crystal, symmetry, system, experimental value, theory, remark, result
Co2ZrSi2, I4/mmm, "Au substituting for Co, 1 in 10", -, DFT (PBEsol), -, DOS within ~0.4 eV of EF 0.602 states/eV per atom
HfN, P6₃/mmc, "neutral N self-interstitial (Nᵢ), periodic cell with 36 atoms", -, DFT (PBEsol), -, DOS within ~0.4 eV of EF 0.223 states/eV per atom
Sc3InO2, Pmmn, "Ge substituting for In, 1 in 4", -, DFT (PBEsol), -, DOS within ~0.4 eV of EF 0.417 states/eV per atom
NbW₂S₅Te, Cm, "As substitutional on S (As(S)) (site 2 of 5), 20% As doping", -, r2SCAN meta-GGA, -, DOS within ~0.4 eV of EF 0.483 states/eV per atom
La₈Ge₅Sb, I4̄, "neutral vacant La site (Va(La)) (9-fold site), periodic cell with 28 atoms", -, HSE06 hybrid DFT, doubtful, DOS within ~0.4 eV of EF 0.362 states/eV per atom
U2ReAl3, P63/mmc, -, -, mBEEF, -, DOS within ~0.4 eV of EF 1.295 states/eV per atom; spin polarization near EF 66.52 %; highest spin moment of any atom 2.322 μB
MnPt7, I4/mmm, -, -, r2SCAN meta-GGA, -, DOS within ~0.4 eV of EF 0.994 states/eV per atom; highest spin moment of any atom 4.278 μB
Y2Cu4AlGe3, P-4m2, "In substituting for Al, 1 in 4", -, r²SCAN-L, -, DOS within ~0.4 eV of EF 0.327 states/eV per atom
Ca2AgIn8, P4/mmm, "neutral Ag vacancy, 44-atom cell", -, DFT (PBEsol), -, DOS within ~0.4 eV of EF 0.449 states/eV per atom
CuNi₃Al₆, Amm2, -, -, DFT (PBEsol), -, DOS within ~0.4 eV of EF 0.242 states/eV per atom; highest Γ-point phonon frequency of the simulation cell 382.1 cm⁻¹
Sr₅Ge₂Sb, Fmmm, "neutral Ge antisite on the Sb site (Ge(Sb)), periodic cell with 32 atoms", -, r²SCAN+SOC, -, DOS within ~0.4 eV of EF 0.287 states/eV per atom
ScAgCuIn, F4̄3m, -, -, DFT (PBEsol), -, DOS within ~0.4 eV of EF 0.386 states/eV per atom
Ba₈Bi₅Se, I4̄, "neutral He in an interstitial position (Heᵢ), periodic cell with 28 atoms", -, DFT-LDA, -, DOS within ~0.4 eV of EF 0.664 states/eV per atom
beta-Mn-type Mo₃Al₂C, -, "Pt substitutional on Al (Pt(Al)), 6.25% Pt doping", -, BEEF-vdW, "doubtful: the cells may differ in a second way, such as a distortion that only some of them made, so their differences needn't come from the stated change", DOS within ~0.4 eV of EF 0.646 states/eV per atom
NiCu3Al2, C2/m, -, -, EV93, -, DOS within ~0.4 eV of EF 0.571 states/eV per atom
D019 MoIr₃, -, "Ca substitutional on Ir (Ca(Ir)), on 1 of 18 sublattice sites", -, HSE06 hybrid DFT, -, DOS within ~0.4 eV of EF 0.512 states/eV per atom
ZrCrMo₅P₄, Amm2, -, -, r2SCAN meta-GGA, -, DOS within ~0.4 eV of EF 0.537 states/eV per atom; spin polarization near EF 23.38 %; highest spin moment of any atom 2.762 μB
Nb₄Cr₄CN₃, Amm2, "S substitutional on N (S(N)) (site 2 of 2), on 1 of 6 sublattice sites", -, DFT-LDA, -, DOS within ~0.4 eV of EF 0.461 states/eV per atom
Ca₃AuAl₃Ge₂, P31m, "neutral vacant Al site (Va(Al)), periodic cell with 27 atoms", -, HSE06 hybrid DFT, -, DOS within ~0.4 eV of EF 0.212 states/eV per atom
Ni₆ZnGa₈, R3̄, -, -, DFT (PBEsol), -, DOS within ~0.4 eV of EF 0.316 states/eV per atom
CaLa₃Se₄, Pm3̄m, "neutral Se antisite on the Ca site (Se(Ca)), periodic cell with 32 atoms", -, DFT (PBEsol), -, DOS within ~0.4 eV of EF 0.364 states/eV per atom
TaW, P1̄, "neutral N in an interstitial position (Nᵢ), periodic cell with 32 atoms", -, HSE06 hybrid DFT, -, DOS within ~0.4 eV of EF 0.503 states/eV per atom
Sr₂Pt₄Al₃Si, C222, "Cd substitutional on Al (Cd(Al)) (4-fold site), on 1 of 9 sublattice sites", -, DFT (PBEsol), -, DOS within ~0.4 eV of EF 0.448 states/eV per atom
Hf₂NiP, P1̄, "Se substitutional on P (Se(P)), on 1 of 8 sublattice sites", -, HSE06 hybrid DFT, -, DOS within ~0.4 eV of EF 0.425 states/eV per atom
UFe₂P₂, I4/mmm, -, -, DFT (PBEsol), -, DOS within ~0.4 eV of EF 1.477 states/eV per atom; spin polarization near EF 13.09 %; highest spin moment of any atom 0.359 μB
ZrFe₆Ge₆, P6/mmm, -, "ordered moment 1.96 μB (for Fe, 2 K, powder neutron diffraction)", DFT-LDA, not the ground state, DOS within ~0.4 eV of EF 1.015 states/eV per atom; spin polarization near EF -42.75 %; highest spin moment of any atom 1.221 μB
MoRuRhCo, Pm, "neutral Co-on-Mo antisite (site 1 of 2), 32-atom cell", -, DFT (PBEsol), -, DOS within ~0.4 eV of EF 0.932 states/eV per atom; spin polarization near EF 1.57 %; total spin magnetic moment of the cell 3.571 μB; highest spin moment of any atom 1.439 μB
V₂Ti₂O₇, C2/m, "Fe substitutional on Ti (Fe(Ti)), on 1 of 6 sublattice sites", -, DFT (PBEsol), -, DOS within ~0.4 eV of EF 0.469 states/eV per atom; spin polarization near EF 69.31 %; total spin magnetic moment of the cell 12.07 μB; highest spin moment of any atom 1.877 μB
Ta₁₂MoW₅, P1̄, dopants on nearby sites, -, DFT (PBEsol), -, DOS within ~0.4 eV of EF 0.908 states/eV per atom; pair association energy (negative favors association) 0.003 eV
HfIr₂Zn, Fm3̄m, -, -, DFT (PBEsol), doubtful, DOS within ~0.4 eV of EF 0.169 states/eV per atom
Hf₅Ir₃, P6₃/mcm, -, -, HSE12, -, DOS within ~0.4 eV of EF 0.635 states/eV per atom
RuO₂, Pa3̄, "S substitutional on O (S(O)), on 1 of 32 sublattice sites", -, r2SCAN meta-GGA, -, DOS within ~0.4 eV of EF 0.522 states/eV per atom